OFR2 gives Ag₂CdSnSe₂Te₂ (space group Ama2) (remark: doubtful: it includes the strain energy of another functional's geometry) an E_form of -0.20 eV/atom. r2SCAN predicts that LuPd₃Au (space group P1) (P1 ordered phase, 44% dissimilar pairs) has an average volume per atom of 17.0 Å³ per atom. PET-OMat-S (machine-learned potential) predicts that Fe₁₄CoCd (space group Cmmm) ((001) biaxial strain, ε = -1.2%) has a total energy per atom referenced to zero strain of 3.134 meV/atom and an average in-plane stress (tensile positive) of -3.459 GPa. Experiment gives unstrained MgGeO3 (C2/c) a volume of 10.88 Å³/atom (293 K, diffraction). r²SCAN+D3(BJ)-ATM predicts that orthopyroxene MgGeO₃ ((001) biaxial strain, ε = -1.5%) has an average volume per atom of 11.0 Å³ per atom. PET-OMat-S (machine-learned potential) predicts that CuNi5Al2 (space group I4/mmm) has an E_form of -0.42 eV/atom. r2SCAN predicts that Hf5Sb (space group Cmmm) (at 0.5 GPa) has an average volume per atom of 21.7 Å³ per atom. PET-OMat-S (machine-learned potential) predicts that Ta₂Nb₂MoP₅ (space group P6̄m2) (-1.5% uniaxial deformation along [112̄0]) has an average volume per atom of 15.6 Å³ per atom. PBEsol predicts that SnGeSi₆ (space group I4̄) ((100) biaxial strain, ε = +1.2%) has a total energy per atom referenced to zero strain of 2.742 meV/atom and an average in-plane stress (tensile positive) of 1.680 GPa.